SrMg6In2 [P4/mmm]
functional: r2SCAN meta-GGA
mean Sr Bader volume: 22.4 Å3
mean Mg Bader volume: 18.3 Å3
mean In Bader volume: 49.9 Å3

KTa5O13 [Pbcm]
functional: r²SCAN+SOC
valence-band spin splitting Δv: 0.00 meV
k-linear spin-splitting coefficient of the valence band: 0.00 eV Å
conduction band spin-splitting energy: 0.00 meV
spin-splitting parameter α of the conduction band: 0.00 eV Å

LaPtZnAl2 [P4/nmm]
functional: r2SCAN meta-GGA
abs. cross section per particle volume (small sphere in water, 400–700 nm): 20 μm²/μm³
abs. cross section per particle volume (small sphere in water, 700–1350 nm): 4.8 μm²/μm³

tetragonal Mn2FePt9 [P4/mmm, No. 123]
functional: r2SCAN meta-GGA
μ_0M_s: 0.93 T
spin polarization of the density of states at the Fermi level: 27 %

tetragonal Ta4ZnB [P4/mcc, No. 124]
functional: r2SCAN meta-GGA
mean Ta Bader volume: 16.0 Å3
mean Zn Bader volume: 15.0 Å3
mean B Bader volume: 11.2 Å3

orthorhombic Ti2NiN [Cmcm, No. 63]
functional: r2SCAN meta-GGA
intraband plasma frequency: 3.54 eV
Fermi velocity vF (rms): 2.60 ×10⁵ m/s
product of resistivity and mean free path: 11.1 ×10⁻¹⁶ Ω m²
min. plasma freq.: 3.21 eV
maximum plasma frequency: 3.81 eV
figure of merit ρλ along the optimal transport axis: 10.4 ×10⁻¹⁶ Ω m²

monoclinic NiSO4·H2O [C2/c, No. 15]
functional: r²SCAN+U
bulk modulus B0: 68 GPa
experiment: bulk modulus 60 GPa (monoclinic kieserite type (alpha), high-pressure crystallography)

Ca2Ir3AuGa4 [P-4m2]
functional: r2SCAN meta-GGA
imaginary part of the dielectric constant due to interband transitions at 0.5 eV: 73
imaginary part of the dielectric constant due to interband transitions at 0.75 eV: 75
imaginary part of the dielectric constant due to interband transitions at 1 eV: 48
imaginary part of the dielectric constant due to interband transitions at 1.25 eV: 31
imaginary part of the dielectric constant due to interband transitions at 1.5 eV: 24
imaginary part of the dielectric constant due to interband transitions at 2 eV: 20

Li3Co9O16 [P1]
functional: r²SCAN+U
ΔHf: -1.36 eV per atom

monoclinic Ag3IrF6 [P2_1/c, No. 14]
functional: r2SCAN meta-GGA
mean net atomic charge of Ag from Bader analysis: 0.80 e
mean net atomic charge of Ir from Bader analysis: 1.70 e
mean net atomic charge of F from Bader analysis: -0.68 e

orthorhombic NbPt2 [Immm, No. 71]
functional: r2SCAN meta-GGA
stiffness matrix element C11: 421 GPa
stiffness matrix element C12: 223 GPa
stiffness matrix element C13: 125 GPa
stiffness matrix element C22: 382 GPa
stiffness matrix element C23: 226 GPa
stiffness matrix element C33: 434 GPa

trigonal Ba2(BO3)Cl [P-3m1, No. 164]
functional: r2SCAN meta-GGA
ΔHf: -3.05 eV per atom